Simulation summary

Formula  Symmetry  System  experiment  Functional  Remark  Result
1T-platinum disulfide  -  at the lattice parameters of PtSe₂  unstrained PtS2 (P-3m1): band gap = 0.95 eV  LDA+SOC  -  calculated E_gap 0.2 eV
tetragonal FeNi  P4/nmm, tetragonal  under biaxial strain of -1% in the (110) plane  unstrained Fe0.5Ni0.5 (alloy, Fm-3m): saturation moment per atom = 1.56 μB (single crystal, 300 K, disordered, volume magnetization)  WC  -  magnetization M 1.5 Bohr magnetons per atom
MgAg  P3m1  -  -  EAM (force field)  -  elastic constant C44 15.86 GPa; ν_VRH 0.355; longitudinal wave speed cL in a polycrystal 3.939 km/s; transverse acoustic velocity vT in polycrystalline form 1.867 km/s; Debye temperature derived from elastic moduli 231.9 K
orthorhombic TiSiCSn  Pmm2, orthorhombic  -  -  vdW-DF-cx  -  magnetization M 0.2 Bohr magnetons per atom
full-Heusler InCo₂Fe  -  uniaxial strain ε = +2% along [111]  unstrained InCo2Fe (Fm-3m): volume = 11.67 Å³/atom (diffraction)  DFT (PBEsol)  -  average volume per atom 13 Å3/atom
trigonal Sn₂SiGe₃  P3m1, trigonal  -  -  r2SCAN meta-GGA  -  average volume per atom 26 Å3/atom
orthorhombic Al₃MgB₈  Fmmm, orthorhombic  -  -  DFT-LDA  -  mean density of states in a window of roughly ±0.4 eV centred on EF 0.108 states/eV per atom
Ba2LaCu2NbO8  P4/mmm  -  -  SCAN  doubtful  mean density of states in a window of roughly ±0.4 eV centred on EF 0.134 states/eV per atom
orthorhombic W₃Ge₂Si₄  Fmm2, orthorhombic  uniaxial strain ε = +2.4% along [010]  -  DFT (PBEsol)  -  lattice parameter along the a axis 4.574 Å; b-axis length 14.08 Å; cell length c 7.917 Å; ρ 10.54 g/cc; mean nearest-neighbour distance 2.610 Å; shortest center-to-vertex distance in the W coordination polyhedron 2.615 Å
rhombohedral MoWN  R3m, rhombohedral  under an applied pressure of 3 GPa  -  DFT (PBEsol)  -  mean density of states in a window of roughly ±0.2 eV centred on EF 0.544 states/eV per atom; Fermi-surface average of vF 4.084 10⁵ m/s
TiSSe  -  freestanding sheet  -  DFT (PBEsol)  doubtful  EA 5.8 eV
inverse spinel cadmium stannate  Imma, orthorhombic  -  -  r2SCAN meta-GGA  doubtful  mh* (harmonic average over directions) 1.836 mₑ
orthorhombic SnMoS₄  Cmmm, orthorhombic  -  -  DFT (PBEsol)  -  ρ 4.565 g/cc; mean nearest-neighbour distance 2.404 Å; lattice parameter along the a axis 7.975 Å; b-axis length 8.067 Å; cell length c 3.878 Å; ⟨dNN⟩ (Mo site, 6-fold coordination) 2.386 Å
calcite (calcium carbonate)  -  +2.25% shear deformation between [11̄00] and [0001]  -  DFT (PBE)  doubtful  mh* (harmonic average over directions) 2.639 mₑ
33R-SiC  R3m  +3% uniaxial strain along [11-20]  unstrained SiC (2H wurtzite, P63mc): density = 3.2 g/cm³ (single crystal, X-ray density, X-ray diffraction); unstrained SiC (33R, R3m): a = 3.08, c = 83.1 Å  r2SCAN meta-GGA  -  cell length c 82.89 Å; ρ 3.157 g/cc; mean nearest-neighbour distance 1.886 Å; shortest center-to-vertex distance in the C coordination polyhedron 1.886 Å; longest C bond length in the first coordination shell 1.912 Å; mean lateral strain ε_lat -0.415 %
B2 YZn  Pm-3m  -  volume = 22.90 Å³/atom (diffraction)  DFT (PBEsol)  -  average volume per atom 22 Å3/atom